First-principles data

HSEsol gives triclinic Mg₁₆Cd₇SnSe₈S₁₆ (P1) a total magnetic moment per atom of 0.0 μB per atom.
r2SCAN meta-GGA predicts that tetragonal MoNi₁₄Si (101) (P4/mmm) (remark: on the MoNi7 side of (101), N next to Mo, H to Mo and Ni) has a r2SCAN NH₃* dissociation barrier of 1.08 eV and a r2SCAN transition-state energy for NH₃ dissociation of -0.23 eV.
Experiment gives AgCl (Fm-3m) a volume of 21.33 Å³/atom (diffraction). r2SCAN+rVV10 predicts that hexagonal AgCl (P6₃/mmc) has a volume per atom of 25 Å³/atom.
HSE06 hybrid DFT predicts that monoclinic Ba₂NdTaO₆ (C2/m) (remark: 4f levels left out) has a calculated VBM–CBM gap of 5.0 eV.